DFT results

Crystal & Space group & Case & Method & Computed bandgap energy [eV] & measured \\
\hline
La3O4F & P-1 & - & r2SCAN & 3.56 & - \\
Th2WSiN6 & R-3, #148 & - & HSE06 & 1.55 & - \\
Si2Te3 & P6122 & - & rev-vdW-DF2 & 1.46 & Si2Te3 (hexagonal, P-31c): band gap = 1.89 eV \\
Bi2Mg9Te6 & C2 & - & rev-vdW-DF2 & 1.28 & - \\
CoFeVO5 & Pnma, #62 & - & r2SCAN & 0.36 & - \\
Zn2SnGeP4 & I-4 & - & HSE06 & 1.88 & - \\
Na2BeS2 & Ibam, #72 & - & HSE06 & 4.73 & - \\
SrMnN2 & P21/c, #14 & - & r2SCAN & 0.21 & - \\
BaZrSe3 & Pnma, #62 & - & an optimally tuned hybrid with spin-orbit coupling & 1.39 & - \\
KGa3Te8Cl12 & R32 & - & DD-r2SCANH with spin-orbit coupling & 2.62 & - \\
CuCo2O4 & P21/c & - & r2SCAN+U & 1.63 & CuCo2O4 (spinel, Fd-3m): optical gap = 1.38 eV (powder, direct transition, 32 nm crystallites, diffuse reflectance) \\
Sn2MoO4 & P21/c, #14 & - & HSE06+D3 & 0.00 & - \\
Ba4HfIr2O12 & R-3m, #166 & - & HSE06 & 2.00 & - \\
AsSe2 & P-1, #2 & - & G0W0 with spin-orbit coupling & 1.73 & - \\
NaYbScS3 & C2/m & start: HSE06 & GW (G0W0@HSE06) & 0.37 & - \\
SrScF5 & C2/c & - & r2SCAN & 6.52 & - \\
Cu29MgO24(AsO4)4 & P-1 & - & r2SCAN & 0.19 & - \\
Cd3ZnO4 & R-3m & - & HSE06 & 1.15 & Cd3ZnO4 (alloy, Fm-3m): optical gap = 2.8 eV \\
CaMg3Nb5 & Pmma, #51 & - & r2SCAN & 0.00 & - \\
Ag5Au3Si2 & P21/m, #11 & - & r2SCAN & 0.00 & - \\
Sr2ON2 & I41/amd & - & HSE06 & 1.51 & - \\
Sr3Sc2Si3O12 & Ia-3d, #230 & - & HSE06 & 5.51 & - \\
Zn3MoO5 & C2/m & - & r2SCAN & 0.00 & - \\
ScZnIn & F-43m, #216 & - & HSE06 & 0.00 & - \\